optB88-vdW run on CeRu2Si2 (I4/mmm, No. 139) finished: single-crystal elastic constant C33 = 213 GPa, single-crystal elastic constant C44 = 69.4 GPa, single-crystal elastic constant C66 = 111 GPa [lab value: C33 121.5 GPa (tetragonal ThCr2Si2-type, 300 K, elastic constants reported in earlier work)]
r2SCAN run on foordite tin niobate finished: cohesive energy per atom = 6.25 eV per atom
r2SCAN run on LuRh2 Laves phase finished: net magnetic moment μ = 0.0 μB per atom
revPBE+D3 run on lanthanum phosphate (LaPO4) (P2_1/c, No. 14) finished: formation energy from the elements = -3.0 eV per atom [lab value: formation enthalpy -1994 kJ/mol, or -3.445 eV/atom (powder, 298 K, oxide melt solution calorimetry)]
HSEsol run on zirconium silicon sulfide (ZrSiS) (P4/nmm, No. 129) finished: volume per atom = 16 Å^3/atom [lab value: volume 16.86 Å³/atom (diffraction)]
HSE06 run on skutterudite rhodium triarsenide finished: formation energy from the elements = -0.6 eV per atom
r2SCAN run on sylvanite AgAuTe4 finished: B_0 = 31 GPa [lab value: bulk modulus 41.1 GPa (low-pressure monoclinic P2/c, single crystal, 300 K, high-pressure XRD)]
HSE06 run on skutterudite iridium triarsenide finished: a = 8.476 Å [lab value: a = 8.467 Å (skutterudite, 298 K)]
HSEsol run on mercury chromium sulfide (HgCr2S4) (Fd-3m, No. 227) (remark: the highest of several) finished: zone-centre longitudinal optic mode frequency = 396 cm^-1
HSEsol run on Fe3Si (Fm-3m) finished: volume per atom = 11 Å^3/atom [lab value: volume 11.34 Å³/atom (diffraction)]
revPBE run on rock-salt sodium bromide finished: static dielectric constant ε_0 = 8 [lab value: static permittivity 6.28]
vdW-DF3-opt2 run on Pb3(B3O7)(NO3) (Pnma, No. 62) finished: a = 10.357 Å, b = 8.045 Å, lattice constant c = 11.070 Å [lab value: a = 10.348, b = 7.891, c = 11.212 Å (293 K, diffraction, on the paper's own axes)]